Computed values

r²SCAN+rVV10 run on As2 Ge1 Ni5 (Immm), (0 0 1) surface, 5.6 Å thick film finished: work function = 5.2 eV
HISS run on Nb1 Pd1 Ti1 Zn1 (P4mm), neutral antisite Pd on the Nb sublattice (Pd_Nb), supercell size: 32 atoms (remark: doubtful: the average over energy may be far from the value at the Fermi level itself, and can even change the other way) finished: density of states within about 0.4 eV of the Fermi level = 0.447 states/eV per atom
r2SCAN meta-GGA run on Co1 Li2 S4 Sn1 (Pc), Fe on the Co site (Fe_Co), 1 of 4 replaced finished: substitution energy = -0.1 eV
SOGGA run on MgCd2Se2Te (P3m1), neutral H interstitial, 24-atom cell, from the pure elements finished: defect formation energy = 1.8 eV
optB88-vdW run on Ag1 Ga1 Pd1 Pt1 (P4mm), neutral Ga-site vacancy (V_Ga), 32 atoms per supercell, pure elements as reference (remark: doubtful: it includes the strain energy of another functional's geometry) finished: defect formation energy = 1.1 eV
r²SCAN+SOC run on C5 Hf1 Zr4 (C2/m), W on the Zr site (W_Zr) (site 1 of 2), 1 of 12 replaced finished: density of states within about 0.4 eV of the Fermi level = 0.180 states/eV per atom
optB88-vdW run on Nb10Ga3Sn3 (P1) finished: density of states within about 0.4 eV of the Fermi level = 0.648 states/eV per atom
r2SCAN meta-GGA run on Al2 Ba3 O9 Sn1 (P-3m1) finished: theoretical band gap = 0.0 eV
DFT-LDA run on lanthanum diselenide (P21/c), (0 0 1) surface, 8.4 Å thick film (remark: doubtful: it includes the strain energy of another functional's geometry) finished: surface energy = 0.8 J/m2
AM05 run on Ga4 S2 Se1 Te1, Br on the Se site (Br_Se) in a sheet, 1 of 4 replaced (remark: doubtful) finished: work function = 3.5 eV
HSE06 hybrid DFT run on Bi4 Ge1 Te7 (P-3m1), Se on the Te site (Se_Te) (site 3 of 4), x_Se = 14.3% finished: theoretical widest gap near the Fermi level = 0.893 eV, theoretical gap between filled and empty levels = 0.893 eV; vs measured: undoped Bi4 Ge1 Te7 (P-3m1): band gap = 0.22 eV (0 K)
vdW-DF3-opt1 run on Sr3Mg2Al4 (C2/m), (010) surface, 4.8 Å film finished: work function = 2.7 eV
DFT (PBEsol) run on C1 Te1 Y3 (Cmcm) finished: density of states within about 0.4 eV of the Fermi level = 0.784 states/eV per atom
DFT (PBEsol) run on Cr1 O6 Sr2 Ta1 (I4/m) (remark: not the ground state) finished: largest spin moment on one atom = 2.382 μB
r2SCAN meta-GGA run on Li1 Na1 Se2 Zn1 (C2/m), (1 1 0) surface, 15.2 Å thick film finished: surface energy = 0.5 J/m2
r²SCAN+D3(BJ) run on copper indium selenide (C2) finished: shear modulus (Hill average) = 15.47 GPa, Young's modulus (Hill average) = 39.46 GPa, Poisson's ratio (Hill average) = 0.276; vs measured: CuInSe2 (I-42d): shear modulus = 21.81 GPa (polycrystal, 295 K, from pulse-echo speeds of sound), Poisson's ratio = 0.35 (polycrystal, 295 K, from pulse-echo speeds of sound); CuInSe2 (chalcopyrite, I-42d): Young's modulus = 68.8 GPa (ultrasound)